We ran GGA-PBEsol on Y3IrNi2Al3 [P-62m, No. 189] (remark: without LO-TO splitting) and found that its highest zone-center phonon is 330 cm⁻¹. We ran GGA-PBEsol on γ-Sr2GeSe4 ((001) in-plane biaxial strain of -2.25%, no out-of-plane cell relaxation) (remark: without LO-TO splitting) and found that its highest zone-center phonon is 282 cm⁻¹. When spinel CdIn2O4 [Fd-3m, No. 227] (+0.5% uniaxial deformation along [001]) is calculated with r²SCAN (remark: without LO-TO splitting), the highest zone-center phonon is 601 cm⁻¹. When Ti3LiAl2 [Cmmm, No. 65] is calculated with HSE12s (remark: without LO-TO splitting), the highest zone-center phonon is 429 cm⁻¹. When RhAl3 [Cmcm, No. 63] is calculated with GGA-PBEsol (remark: without LO-TO splitting), the highest zone-center phonon is 390 cm⁻¹. When CuGeAs2 [I-42d, No. 122] is calculated with PET-OMAD-S (machine-learned potential) (remark: without LO-TO splitting), the highest zone-center phonon is 252 cm⁻¹. We ran HSE on Mg2NbPd3 [P4/mmm, No. 123] (-1% equibiaxial strain in (100)) (remark: without LO-TO splitting) and found that its highest zone-center phonon is 302 cm⁻¹. When SiC (3C (zinc blende), F-43m) at ambient pressure is measured, the highest zone-centre phonon is 797.5 cm⁻¹ (292 K, FTIR reflectance). We ran r2SCAN+D3(BJ) on SiC [Cmmm, No. 65] (under 3 GPa pressure) (remark: doubtful: the k-mesh, or the interpolation on it, may be too coarse; without LO-TO splitting) and found that its highest zone-center phonon is 1460 cm⁻¹. We ran GGA-PBEsol on NaAlSe2 [C2, No. 5] (uniaxial ε_[010] = +2.4%, ε⊥ = 0) (remark: without LO-TO splitting) and found that its highest zone-center phonon is 435 cm⁻¹. When Na2InGaTe4 [I-42m] is calculated with vdW-DF2 (remark: without LO-TO splitting), the highest zone-center phonon is 187 cm⁻¹. We ran r2SCAN+D3(BJ) on BiSbTe5 [Cm, No. 8] (-3% uniaxial deformation along [010]) (remark: without LO-TO splitting) and found that its highest zone-center phonon is 184 cm⁻¹. We ran r²SCAN on TiMo4 [R-3m, No. 166] (remark: without LO-TO splitting) and found that its highest zone-center phonon is 283 cm⁻¹. When SrSnSO6 [P312] is calculated with BEEF-vdW (remark: without LO-TO splitting), the highest zone-center phonon is 709 cm⁻¹. When HfTi4S4Se6 [P3m1] (-2.4% uniaxial strain along [1-100]) is calculated with rVV10 (remark: without LO-TO splitting), the highest zone-center phonon is 346 cm⁻¹. When L12 HfPt3 [Pm-3m] (-2.25% biaxial strain in the (001) plane, other dimensions held) is calculated with SevenNet-0 (machine-learned potential) (remark: without LO-TO splitting), the highest zone-center phonon is 143 cm⁻¹. When ordered SnS0.4Te0.6 [Cm, No. 8] is calculated with GGA-PBEsol (remark: without LO-TO splitting), the highest zone-center phonon is 207 cm⁻¹. When AuCd-type NbPt (-1.6% uniaxial deformation along [001]) is calculated with HSE (remark: without LO-TO splitting), the highest zone-center phonon is 220 cm⁻¹. We ran SevenNet-0 (machine-learned potential) on BaCuSn [P-6m2, No. 187] (remark: without LO-TO splitting) and found that its highest zone-center phonon is 145 cm⁻¹. When Sr3GeN3 [R-3, No. 148] is calculated with r²SCAN (remark: without LO-TO splitting), the highest zone-center phonon is 591 cm⁻¹. We ran HSE on ZrRuNiIn [F-43m, No. 216] (remark: without LO-TO splitting) and found that its highest zone-center phonon is 197 cm⁻¹. We ran GGA-PBEsol on beta1-Ni3Si (+1% uniaxial deformation along [110]) (remark: without LO-TO splitting) and found that its highest zone-center phonon is 336 cm⁻¹. We ran GAM on Ba2YSbO6 [R-3, No. 148] (remark: without LO-TO splitting) and found that its highest zone-center phonon is 705 cm⁻¹. Experiment gives unstrained SiS2 (bulk chain structure of edge-sharing tetrahedra, Ibam) a highest zone-centre phonon of 630 cm⁻¹ (Raman). We ran PBEsol+D3(BJ) on orthorhombic SiS2 (+3% uniaxial deformation along [100]) (remark: doubtful: it relaxed to a cell whose proportions differ from the given one's by over 8%; without LO-TO splitting) and found that its highest zone-center phonon is 615 cm⁻¹. When SrSn4Se5 [Immm] is calculated with r²SCAN (remark: without LO-TO splitting), the highest zone-center phonon is 179 cm⁻¹. When RbSrCaO6I [R3, No. 146] (under 10 GPa pressure) is calculated with GGA-PBEsol (remark: without LO-TO splitting), the highest zone-center phonon is 758 cm⁻¹. We ran SevenNet-0 (machine-learned potential) on CoSi2 [I4/mcm] (remark: without LO-TO splitting) and found that its highest zone-center phonon is 304 cm⁻¹. We ran rVV10 on Zr2SnS2Se4 [P3m1, No. 156] (at the lattice parameters of Zr2TiS2Se4) (remark: without LO-TO splitting) and found that its highest zone-center phonon is 319 cm⁻¹. When zinc-blende MgSe [F-43m] (+1.5% biaxial strain in the (111) plane) is calculated with HSE (remark: without LO-TO splitting), the highest zone-center phonon is 266 cm⁻¹. When L12 AuAg3 is calculated with GGA-PBEsol (remark: without LO-TO splitting), the highest zone-center phonon is 172 cm⁻¹. When In2Al3As3Sb2 [R3m, No. 160] is calculated with HSE (remark: without LO-TO splitting), the highest zone-center phonon is 359 cm⁻¹. When Mo3N [P-6m2, No. 187] is calculated with r²SCAN (remark: doubtful; without LO-TO splitting), the highest zone-center phonon is 540 cm⁻¹. We ran HSE on MgNb2Ni3 [P4/mmm, No. 123] (at the lattice parameters of MgNb2Ir3) (remark: without LO-TO splitting) and found that its highest zone-center phonon is 199 cm⁻¹.